Computed values

formula & symmetry & measured & method & remark & calculated E$_{gap}$ [eV] \\
\hline
Cs2TlInF6 & Fm-3m & - & HSE & - & 5.33 \\
V2OF5 & P1 & - & HSE & - & 2.75 \\
Nd$_{2}$Zr$_{2}$O$_{5}$S$_{2}$ & No. 139 & - & HSE & 4f levels left out & 3.31 \\
BaPdZnGa & No. 160 & - & r²SCAN & - & 0.00 \\
FrNa$_{2}$F$_{3}$ & No. 139 & - & r²SCAN & - & 6.20 \\
Sr$_{4}$CaYCu$_{4}$Co$_{2}$O$_{14}$ & No. 12 & - & HSE & - & 0.00 \\
Li2CeF6 & P-31m & - & HSE & - & 5.11 \\
YIrAs & No. 109 & - & r²SCAN & - & 0.00 \\
SrMgAsBr & No. 166 & - & HSE & - & 2.49 \\
cobalt(III) sulfate & No. 60 & - & r2SCAN+U & - & 1.32 \\
La$_{3}$Sc$_{2}$Ga$_{3}$O$_{12}$ garnet & - & - & HSE & - & 5.02 \\
CaAu$_{2}$SnSe$_{4}$ & No. 23 & - & HSE & - & 1.79 \\
Li$_{2}$RuBr$_{6}$ & No. 162 & - & HSE & - & 1.50 \\
Fr$_{2}$Se$_{3}$ & No. 36 & - & HSE & - & 1.64 \\
Sr$_{2}$MgP$_{2}$ & No. 36 & - & HSE & - & 1.97 \\
orthorhombic Cu2HgSnTe2Se2 & Fmm2 & - & HSE & - & 0.18 \\
trigonal EuCa3N2I2 & P3m1 & - & HSE & - & 1.66 \\
Nb$_{3}$As & No. 86 & band gap 0 eV (Ti3P type, a metal, no gap) & r²SCAN & - & 0.00 \\
Li4Yb3Ge2N6 & C2/m & - & HSE & - & 1.65 \\
Cs2NaCeF6 & Fm-3m & - & HSE & - & 4.49 \\
CsSbS$_{2}$ & No. 14 & - & HSE & - & 2.62 \\
TlBiMn2Cl8 & P-1 & - & HSE & - & 3.97 \\
Ca$_{2}$Ir$_{3}$PtGe$_{4}$ & No. 115 & - & r²SCAN & - & 0.00 \\
calcium arsenate & No. 166 & - & HSE & - & 6.14 \\
BaRh$_{5}$Si$_{3}$ & No. 63 & - & r²SCAN & - & 0.00 \\
Ni2CuAu & I-4m2 & - & HSE & - & 0.00 \\
Ba2CuMgFe2F14 & C2/c & - & HSE & - & 4.61 \\
Ca$_{3}$Ti$_{2}$O$_{7}$ & No. 60 & Ca3Ti2O7 (Cmc21): band gap 3.94 eV (single crystal, 300 K, optical absorption) & HSE & - & 4.14 \\
Mn$_{5}$Ge$_{3}$ & No. 140 & Mn5Ge3 (P63/mcm): band gap 0 eV (metallic, no gap) & r²SCAN & - & 0.00 \\
kyanite (Al$_{2}$SiO$_{5}$) & - & band gap 9.4 eV (kyanite, 300 K, normal-incidence specular reflectance) & HSE & - & 7.70 \\
BaMgGe & P63/mmc & - & HSE & - & 0.25 \\
La$_{2}$Cu$_{4}$Sn$_{3}$Ge & No. 115 & - & HSE & - & 0.00 \\